DFT results

We ran AM05 on Ag2BPd6 (Fm-3m, cubic) (remark: doubtful) and found that its density of states within about 0.4 eV of the Fermi energy is 0.554 states/eV per atom. We ran DFT (PBEsol) on SrCaAu2Sn2 (P-3m1) (remark: doubtful) and found that its density of states within about 0.4 eV of the Fermi energy is 0.374 states/eV per atom. When Ta substituting for W in W (Im-3m) (1 in 32) is calculated with HLE17, the density of states within about 0.4 eV of the Fermi energy is 0.564 states/eV per atom. When C2CrMo2N4Nb3 (Cm, monoclinic) is calculated with HSE06 hybrid DFT, the density of states within about 0.4 eV of the Fermi energy is 0.232 states/eV per atom. When the neutral Se_Ga defect (next to 1 Ga and 3 Se) in ordered GaSe0.5S0.5 (R3m, rhombohedral) (28-site supercell, all Δμ = 0 relative to the elemental phases) is calculated with PET-OMat-S+D3(BJ) (machine-learned potential), the defect formation energy is 2.76 eV. When rhombohedral bismuth telluride (R-3m, rhombohedral) is calculated with r²SCAN+rVV10, the lattice parameter a is 4.392 Å and the cell parameter along the c axis is 31.39 Å. As measured, it has a = 4.384, c = 30.487 Å (rhombohedral tetradymite). We ran DFT-LDA on GeNbPt (Pnma, orthorhombic) and found that its density of states within about 0.4 eV of the Fermi energy is 0.612 states/eV per atom. We ran PET-OMat-S (machine-learned potential) on RuSn2Y (Cmcm, orthorhombic) and found that its volume per atom is 22.0 Å3/atom. When the neutral V_I defect (site 1 of 2) in Br2I2Pt (P-1, triclinic) (30-site supercell) is calculated with rVV10 (remark: doubtful), the total spin magnetic moment of the cell is 0.467 Bohr magnetons and the maximum local spin moment is 0.081 Bohr magnetons. When Fe3MnNi3Pt(010) surface (Imm2, orthorhombic) (9.0-Å-thick slab) is calculated with HSE06 hybrid DFT (remark: doubtful: it includes the strain energy of another functional's geometry), the surface energy per unit area is 1.89 J m-2. When Cr2Hf3N5 (I4/mmm, tetragonal) is calculated with r²SCAN+rVV10, the volume per atom is 10.8 Å3/atom. We ran SevenNet-l3i5 (machine-learned potential) on BaIrO6Sc(11-20) surface (P312, trigonal) (10.6-Å-thick slab) and found that its surface energy per unit area is 0.64 J m-2. We ran BEEF-vdW on MoNbSe8Ti2 (P1, triclinic) and found that its density of states within about 0.4 eV of the Fermi energy is 0.561 states/eV per atom. When the Au_Ti defect in gamma-CuTi-type AgTi (1 of 16 replaced) is calculated with r2SCAN meta-GGA, the density of states within about 0.4 eV of the Fermi energy is 0.607 states/eV per atom. When Ag3Sn (P6_3/mmc, hexagonal) is calculated with rev-vdW-DF2, the density of states within about 0.2 eV of the Fermi energy is 0.275 states/eV per atom. When the (11-20) surface of RbCdInCl6 (P312) (13.3 Å film) is calculated with HISS, the electron affinity is 3.59 eV. We ran DFT (PBEsol) on AlBiO8V2 (P-1, triclinic) (remark: doubtful) and found that its mh* (harmonic average over directions) is 1.386 m_0. We ran TM on the Ge_Si defect (site 1 of 2) in C8MoSi7 (I-4m2, tetragonal) (1 of 14 replaced) (remark: doubtful: it includes the strain energy of another functional's geometry) and found that its energy of substitution is 1.23 eV. We ran vdW-DF-C09 on the Sn_Hg defect in cinnabar-type mercury selenide (1 of 12 replaced) and found that its calculated largest energy gap near the Fermi level is 0.252 eV and its calculated energy of the lowest unoccupied state relative to the highest occupied state is 0.252 eV. As measured, undoped HgSe (F-43m) has a band gap of 0.0 eV (zero-gap material). We ran vdW-DF2 on the (11-20) surface of CeGa2 (P6/mmm) (4.2 Å film) and found that its work function is 4.19 eV. When ordered RbAl0.5In0.5BiH (Pm, monoclinic) is calculated with DFT (PBEsol), the volume per atom is 28.8 Å3/atom. We ran BEEF-vdW on C4HfMoNb2(010) surface (C2/m, monoclinic) (7.9-Å-thick slab) (remark: doubtful: it includes the strain energy of another functional's geometry) and found that its surface energy per unit area is 3.02 J m-2. When In3SbTe2 (IST) (C2/m, monoclinic) is calculated with PBEsol+D3, the density of states within about 0.4 eV of the Fermi energy is 0.303 states/eV per atom. When the (010) surface of Pb2SnSSe2 (Imm2) (12.0 Å film) is calculated with vdW-DF, the IP is 4.35 eV. We ran HSE06+D3 on a sheet of Sb4STe5 (Cm) (2 layers) and found that its calculated energy gap is 0.60 eV. When the neutral V_Hg defect in ordered Mg0.25Cd0.5Hg0.25S (Pm, monoclinic) (32-site supercell) is calculated with DD-r²SCANH, the calculated largest energy gap near the Fermi level is 1.899 eV, the total spin magnetic moment of the cell is 2 Bohr magnetons and the maximum local spin moment is 0.293 Bohr magnetons. When the neutral Zr_i defect in C4OZr8 (P-4m2, tetragonal) (26-site supercell, all Δμ = 0 relative to the elemental phases) is calculated with r2SCAN meta-GGA, the defect formation energy is 5.28 eV. We ran HSE06 hybrid DFT on Hg2ORb4(110) surface (C2/m, monoclinic) (12.3-Å-thick slab) and found that its density of states within about 0.2 eV of the Fermi energy is 0.377 states/eV per atom. We ran r²SCAN+D3(BJ) on the neutral Rh_i defect in La2Rh4Sb3Y (P-4m2, tetragonal) (30-site supercell, all Δμ = 0 relative to the elemental phases) (remark: doubtful: it includes the strain energy of another functional's geometry) and found that its defect formation energy is -0.58 eV. We ran r2SCAN meta-GGA on the neutral V_Nb defect (next to 12 Co, 1 Nb and 3 Ta) in Co8Nb2TaW (P3m1, trigonal) (36-site supercell, all Δμ = 0 relative to the elemental phases) (remark: doubtful: the cells may be in different spin or electronic states, so their differences needn't come from the stated change) and found that its defect formation energy is -0.89 eV. When a neutral Si vacancy (site 8 of 11) in GeSi15 (Pmm2) (32-atom cell, Si-rich) is calculated with HSE06 hybrid DFT (remark: doubtful: it includes the strain energy of another functional's geometry), the defect formation energy is 4.30 eV. When ordered InGaS1.5Se1.5 (C2, monoclinic) is calculated with HSE06 hybrid DFT (remark: doubtful), the calculated energy gap is 0.62 eV.